Computed values

With PBE, we obtain for Si$_{5}$C in No. 156 a lattice constant a of 3.616 Å, a lattice constant c of 9.030 Å, a density of 2.476 g/cm³, a mean distance to the nearest neighbour of 2.142 Å and a shortest distance between two atoms of 1.924 Å.

Calculations on HfZrN2 in P-6m2 with PBEsol yield a lattice constant a of 3.144 Å, a lattice constant c of 5.415 Å, a density of 10.67 g/cm³, a mean distance to the nearest neighbour of 2.258 Å and a shortest distance between two atoms of 2.252 Å.

Calculations on the Cu-Al compound Cu$_{2}$Al$_{3}$ in No. 164 ((0001) biaxial strain, ε$_{∥}$ = +1.6%) with PBE yield a lattice constant a of 4.209 Å and a lattice constant c of 5.002 Å. In the lab, unstrained Cu2Al3 (P-3m1) shows a = 4.106, c = 5.094 Å (powder).

Calculations on lanthanum ruthenium boride (LaRu$_{3}$B$_{2}$) in No. 191 with r2SCAN yield a lattice constant a of 5.580 Å, a lattice constant c of 3.024 Å, a density of 9.444 g/cm³, a mean distance to the nearest neighbour of 2.345 Å and a mean distance from La to its 20 nearest neighbours of 3.173 Å. Experiment gives LaRu3B2 (P6/mmm) a = 5.605, c = 3.006 Å (diffraction).

With PBEsol, we obtain for NaCuSe in P4/nmm a lattice constant a of 4.022 Å, a lattice constant c of 6.807 Å, a density of 4.991 g/cm³, a mean distance to the nearest neighbour of 2.658 Å and a shortest distance between two atoms of 2.510 Å. In experiments on NaCuSe (P4/nmm), a = 4.1, c = 6.82 Å (diffraction).

With r2SCAN, we obtain for a molybdenum substitutional on tungsten in TiWSiGe in No. 25 (site fraction 1/8) a lattice constant a of 3.099 Å, a lattice constant b of 8.061 Å, a lattice constant c of 4.839 Å, a mean distance from the doped site to its 12 nearest neighbours of 2.791 Å and a change in volume per atom of 0.033 %.

Calculations on zirconium tantalum boride (ZrTaB$_{2}$) in No. 166 with PBE yield a lattice constant a of 3.344 Å and a lattice constant c of 16.51 Å.

Calculations on the Nb-Pt-Al compound NbPt$_{2}$Al$_{3}$ in No. 26 with PBE yield a lattice constant a of 4.161 Å, a lattice constant b of 8.297 Å and a lattice constant c of 5.453 Å.

Calculations on monoclinic CoSb$_{2}$ in No. 14 with PBE yield a lattice constant a of 6.531 Å, a lattice constant b of 6.411 Å, a lattice constant c of 6.567 Å, a density of 8.204 g/cm³, a mean distance to the nearest neighbour of 2.538 Å and a β of the conventional cell of 117.1 °. Experimentally, it has a = 6.508, b = 6.388, c = 6.543 Å (powder, on the paper's own axes) and a density of 8.34 g/cm³ (300 K).

Calculations on a nitrogen substitutional on carbon in Si$_{4}$C$_{3}$Ge in No. 215 (site fraction 1/12) with PBE yield a lattice constant a of 4.691 Å, a mean distance from the doped site to its 4 nearest neighbours of 2.002 Å and a change in volume per atom of -0.498 %.

With PBEsol, we obtain for CSi$_{7}$ in No. 146 a lattice constant a of 8.749 Å and a lattice constant c of 5.631 Å.

Calculations on potassium silver selenide (KAg$_{3}$Se$_{2}$) in No. 12 with PBE yield a lattice constant a of 16.69 Å, a lattice constant b of 4.423 Å, a lattice constant c of 8.939 Å, a density of 5.797 g/cm³, a mean distance to the nearest neighbour of 2.769 Å and a β of the conventional cell of 115.3 °. Experiment gives it a = 16.61, b = 4.384, c = 8.759 Å (crystal structure determination, on the paper's own axes).